hexagonal BaHgPb (space group P6_3/mmc, #194) by SG4 -> average volume per atom 33.4 Å³/atom
stibnite antimony trisulfide (space group Pnma, #62), +1.5% biaxial strain parallel to (100) by MACE-MPA-0+D3(BJ) (machine-learned potential) -> average volume per atom 24.4 Å³/atom; vs observed: unstrained Sb2S3 (Pnma): volume 24.37 Å³/atom (diffraction)
orthorhombic titanium(IV) nitride (space group Pnma, #62) by PBEsol -> average volume per atom 9.8 Å³/atom
tetragonal Zr8Cu2FeNi (space group P422, #89) by HSE06 -> average volume per atom 18.8 Å³/atom
monoclinic RhCoRu2Ni2 (space group Cm, #8), under 4 GPa pressure by MACE-MPA-0 (machine-learned potential) -> average volume per atom 12.4 Å³/atom
trigonal PbHg5S2Te4 (space group P3m1, #156) by PET-OMat-S (machine-learned potential) -> average volume per atom 35.0 Å³/atom
tetragonal UWN4 (space group P4/mmm, #123) by r2SCAN -> average volume per atom 10.9 Å³/atom
monoclinic potassium pentaselenide (space group C2/m, #12), under 2 GPa pressure by PBEsol -> average volume per atom 25.7 Å³/atom